First-principles data

compound, symmetry, system, method, ΔE_f [eV atom⁻¹], experiment
GaNbO3, #12, -, r²SCAN, -2.3, -
CsRb3KBaMg8Ga8(NO)F48·2H2O, #1, -, r²SCAN, -3.1, -
Mn3Pd, #194, -, r²SCAN, -0.3, -
CoSn2Si2, #115, -, r²SCAN, 0.1, -
Hf2V3MnH2, #12, -, r²SCAN, -0.3, -
SrMgOS, #63, -, r²SCAN, -2.4, -
Na4Ba2Pb2Te3, R-3m, -, optB86b-vdW, -1.0, -
Ir2O3, #31, -, r²SCAN, -0.8, -
CoPtGa2O6, #2, -, r²SCAN+U, -1.5, -
Au6AlP3, #2, -, r²SCAN+rVV10, 0.0, -
MnInAl2, #129, -, r²SCAN, -0.2, -
Hf3P4, #129, -, r²SCAN+rVV10, -1.2, -
LiNO3, #178, -, r²SCAN, -1.0, LiNO3 (R-3c): formation enthalpy -115.47 kcal/mol (298 K)
Li11MgFe12Se12S12, #1, -, r²SCAN+rVV10, -0.9, -
TiSn2O4, #14, nonmagnetic calculation, r²SCAN+rVV10, -2.2, -
Sc3GaO4, #2, -, r²SCAN, -3.2, -
TlHg3O2F3, P63mc, -, r²SCAN+rVV10, -1.1, -
Ni3In2Pb5, #139, nonmagnetic calculation, r²SCAN+rVV10, 0.1, -
CrNi2Ga2, #65, -, r²SCAN, -0.3, -
Sr2Nb2O5, #139, -, r²SCAN, -2.9, -
Nb6Mn6BeSi3As2, P21/m, -, r²SCAN, -0.5, -
Co2ZnGa, #139, -, r²SCAN, -0.1, -
Zn2N, R-3m, -, r²SCAN, 0.1, -
Ba2ScInSe5, #36, -, r²SCAN, -1.8, -
Bi3S5, #2, -, r²SCAN+rVV10, -0.4, -
MgSc2GaZrN5, P3m1, -, r²SCAN, -1.6, -
Pd2In, Pnma, -, r²SCAN+rVV10, -0.6, "formation enthalpy -181.2 kJ/mol (powder, 320 K, liquid-tin solution calorimetry)"
FeCoB, #46, -, r²SCAN, -0.2, -
RuVO4, #109, -, r²SCAN+U, -1.9, -
Mo2Fe3Si, #212, -, r²SCAN, -0.2, -
Cu2ZrGeO6, #15, -, r²SCAN, -1.9, -
alpha-ZrNI, -, -, r²SCAN+rVV10, -1.7, -